Simulation summary

r2SCAN+U+rVV10 gives monoclinic CuO₇Se₂ (C2/c, #15) an E_f of -0.7 eV atom⁻¹.

r2SCAN+rVV10 predicts that CdSnF6 (R-3) has a V/N of 14 Å^3/atom. As measured, it has a volume of 15.06 Å³/atom (diffraction).

r²SCAN gives Ti6N7 (Cm) a rigidity modulus of 170 GPa and a Young modulus of 417 GPa.

r²SCAN predicts that rhombohedral BeCo₂CuSi₄ (R-3m, #166) has a compression modulus of 166 GPa.

r²SCAN gives LiBiMg7Sn3O16 (P1) a rigidity modulus of 67 GPa and a Young modulus of 171 GPa.

r²SCAN predicts that orthorhombic B₂Ni₉Si (Pnma, #62) has a V/N of 10 Å^3/atom.

r²SCAN predicts that CdAl3Sb3Te (Pmm2) has an E_f of -0.3 eV atom⁻¹.

r²SCAN gives the (010) surface of Mg2GeSiN4 (Pc) a ΔE_ads of undissociated CH₄ at the r²SCAN level of -0.24 eV.